First-principles data

* AgBiF4 in #141, biaxially strained by +1.6% in the (001) plane: CAM-B3LYP calculated band gap 8.12 eV
* HfMo4 in R-3m: HISS calculated band gap 0.00 eV
* In3BN2P2 in #115, biaxially strained by +1.5% in the (001) plane: HSE06 calculated band gap 0.00 eV
* TiAuInGa in #47: PBEsol+DMFT calculated band gap 0.00 eV
* SrMgPd2Ga in #119: HSE06 calculated band gap 0.00 eV
* InAl2Sb3 in #31: LDA calculated band gap 0.70 eV
* MgNiP in #187: GAM calculated band gap 0.00 eV
* InGaAlPTe3 in Cm: r2SCANh calculated band gap 0.99 eV
* α-N in #205: PBEsol+D3(BJ) calculated band gap 7.40 eV [experimental value: N2 (Pa-3): optical gap 8.5 eV (film, 6 K, VUV absorption)]
* RhPt3 in #221: WC calculated band gap 0.00 eV
* HfNi2Cu in I-4m2: HSE12s calculated band gap 0.00 eV
* V6N in #162, lattice parameters set to Ti6N values: HSE06 calculated band gap 0.00 eV
* RbIrS2 in #160: HSE06 calculated band gap 2.32 eV
* LaZnAl in #44, biaxially strained by -2% in the (001) plane: TM calculated band gap 0.00 eV
* AuCu3 in #25: HSE12s calculated band gap 0.00 eV [experimental value: AuCu3 (phase not stated): band gap 0 eV (metallic, no gap)]
* CdHgSe2 in #156, 2/2 SL: HSE06 calculated band gap 0.55 eV